Calculated properties

Crystal; Space group; Case; experiment; Functional; Remark; Result
rhombohedral Pb2SeTe; No. 166; -; PbSe0.5Te0.5 (alloy, Fm-3m): band gap 0.3 eV (300 K, optical gap); PBEsol; -; calculated bandgap 0.4 eV
rhombohedral Au4BaS6; No. 166; -; -; PET-MAD-S 1.6 (machine-learned potential); without LO-TO splitting; highest-frequency Γ mode without LO–TO splitting 326 cm⁻¹
W4SeTe7; P3m1; -; -; HSE06@PBE; -; calculated bandgap 1.0 eV
monoclinic PdTeSe; No. 12; +1.5% [010] uniaxial strain; -; PBE; -; "cell parameter a 11.90 angstrom; cell length b 4.012 angstrom; c-axis lattice parameter 6.827 angstrom; mass per unit volume 7.574 g/cc; mean nearest-neighbor separation 2.609 angstrom; shortest Pd nearest-neighbour distance 2.569 angstrom"
wurtzite AlN; P63mc; -; -; PBE+D3; -; lowest ω_opt(Γ) (< 0 if imaginary) 238.0 cm⁻¹
tetragonal ZrSi5N8; No. 82; -0.8% [100] uniaxial strain; -; PBE; -; cell volume per atom 11 Å3/atom
tetragonal AlIn2Sc2N5; No. 107; +2.4% [001] uniaxial strain; -; PBE; -; cell volume per atom 12 Å3/atom
trigonal Hf3SrBa2O9; No. 164; -; -; PBE; -; formation energy -3.4 eV/atom
tetragonal CuAl2; No. 140; under 9 GPa; -; LDA; -; electronic density of states near the Fermi level (within about 0.2 eV) 0.319 states/eV per atom
Co3Ni4Cu3; P3m1; -; -; r2SCAN; doubtful; spin polarization near EF -58.92 %
tetragonal Al2GaInSb4; No. 115; +1% [110] uniaxial strain; -; PBE+D3(BJ); doubtful: the gap is so narrow that the bands may be inverted; effective mass of electrons 0.02 mₑ
hexagonal AlHf6SiC4; No. 187; at the lattice parameters of Ti6AlSiC4; -; revPBE; -; electronic density of states near the Fermi level (within about 0.4 eV) 0.256 states/eV per atom
FeCoPdIr; Pmmm; -; -; SevenNet-0 (machine-learned potential); -; "Hill shear modulus 52.80 GPa; Hill Young's modulus EH 142.3 GPa; Poisson's ratio (Voigt–Reuss–Hill average) 0.348; polycrystalline longitudinal sound velocity 4.158 km s⁻¹; shear sound speed (polycrystalline) 2.008 km s⁻¹; elastic Debye temperature θD 285.0 K"
tetragonal WVO5; No. 107; under 6 GPa; -; LDA; -; electronic density of states near the Fermi level (within about 0.2 eV) 0.278 states/eV per atom
monoclinic VBa2OF6; No. 9; -; -; r2SCAN; -; highest spin moment of any atom 1.040 μ_B
YGaN2; R-3m; -; -; PBEsol; -; effective mass of electrons 0.40 mₑ